At the optPBE-vdW level, ε-Cu3Sn [Pmmn] shows a theoretical energy band gap of 0.00 eV. Experiment gives Cu3Sn (Cmcm) a band gap of 0 eV (metallic, no gap).
At the HSE06 hybrid DFT level, Sn4CaSe5 [No. 166] shows a theoretical energy band gap of 0.22 eV.
According to WC, Al3Co4Ge [No. 47] (-1% [001] uniaxial strain) has a theoretical energy band gap of 0.00 eV.
According to mTASK, MnSnCl6 [P312] (on the lattice of MgSnCl6) has a theoretical energy band gap of 2.09 eV.
At the HSE06 hybrid DFT level, In3P2As [No. 139] shows a theoretical energy band gap of 0.00 eV.
According to SCAN, Ag3Au2 [No. 139] has a theoretical energy band gap of 0.00 eV.
According to r2SCAN meta-GGA, BaSrIn4O8 [P-31m] has a theoretical energy band gap of 1.62 eV.
At the HSE06 hybrid DFT level, ordered Sn1.25Si0.75Pb [No. 156] (at p = 0.5 GPa) shows a theoretical energy band gap of 0.00 eV.
At the PBEsol+DMFT level, Cu4Pt5Mo [No. 123] shows a theoretical energy band gap of 0.00 eV.
According to HISS, B2 RhSc [No. 221] has a theoretical energy band gap of 0.00 eV. In the lab, it shows a band gap of 0 eV (CsCl type, a metal, no gap).
At the DD-r²SCANH level, dolomite MgCaC2O6 [No. 148] shows a theoretical energy band gap of 9.77 eV.
According to GW (G0W0 from HSE06), InAlFe3Si3 [No. 2] has a theoretical energy band gap of 1.08 eV.
According to PBEsol+D3, CaNaAs [No. 216] (fixed NaCaP cell) has a theoretical energy band gap of 2.01 eV.
According to rSCAN, YbNaCs2Cl6 [No. 225] ((001) plane strained biaxially by +2.4%) (remark: 4f levels left out) has a theoretical energy band gap of 5.97 eV. Experiment gives YbNaCs2Cl6 (Fm-3m) an optical gap of 4.12 eV (nanostructure, UV-vis absorption).
At the r2SCAN meta-GGA level, ordered In0.5Ga0.5As0.5Sb0.5 [No. 59] (fixed InAlAsSb cell) shows a theoretical energy band gap of 0.00 eV.
According to HSE06+D3, BiInSe2Te [R-3m] has a theoretical energy band gap of 1.09 eV.